formula & space group & system & method & calculated band gap [eV] & lab value \\
\hline
quartz-type germanium dioxide & - & (0001)-oriented surface, slab thickness = 9.6 Å & PBE & 3.4 & bulk GeO2 (hexagonal, quartz type, P3121): band gap = 6.6 eV \\
Mo3FeCo2B3 & Amm2 & - & PBEsol & 0.0 & - \\
InGaSb2 & P3m1 & - & vdW-DF-cx & 0.0 & Ga0.5In0.5Sb (alloy, F-43m): band gap = 0.43 eV \\
BaCdSbF & P4/nmm & (100)-oriented surface, slab thickness = 4.6 Å & PBE & 0.7 & - \\
thallium magnesium chloride (TlMgCl3) & P6_3/mmc & - & rSCAN & 4.9 & - \\
gallium oxide (Ga2O3) & - & (100) film, thickness of about 12 Å, with substitution of the outermost Ga by In & HSE06@PBE & 3.7 & - \\
Al6SbAs5 & P31m & (10-10)-oriented surface, slab thickness = 18.3 Å & HSE06@PBE & 1.9 & - \\
wurtzite gallium phosphide & P6_3mc & (11-20)-oriented surface, slab thickness = 7.8 Å & HSE06@PBE & 2.4 & GaP (P63mc): band gap = 2.19 eV (nanostructure, film, 10 K, photoluminescence excitation) \\
Na3LiH8N4 & C2 & - & HSE06@PBE & 3.5 & - \\
Hf3AlC & Cmcm & - & r²SCAN & 0.0 & - \\
MnZn & Pm-3m & (110)-oriented surface, slab thickness = 6.2 Å & PBEsol & 0.0 & - \\
costibite cobalt antimony sulfide & - & (100)-oriented surface, slab thickness = 5.4 Å & r²SCAN & 0.0 & bulk CoSbS (Pbca): band gap = 0.62 eV (single crystal, 10 K, absorption edge in optical conductivity) \\
Sc2Ge2S5 & P-3m1 & - & MS2 & 1.1 & - \\
CoPt2Ni2 & Imm2 & - & PW91 & 0.0 & - \\
hexagonal zinc telluride & P6_3mc & (10-10)-oriented surface, slab thickness = 7.4 Å & PBE+D4 & 1.8 & ZnTe (P63mc): band gap = 2.3 eV (nanostructure, micro-photoluminescence of single nanowires at room temperature) \\
YAgSi & P-62m & (10-10) surface, 18.0 Å film & PBE & 0.0 & - \\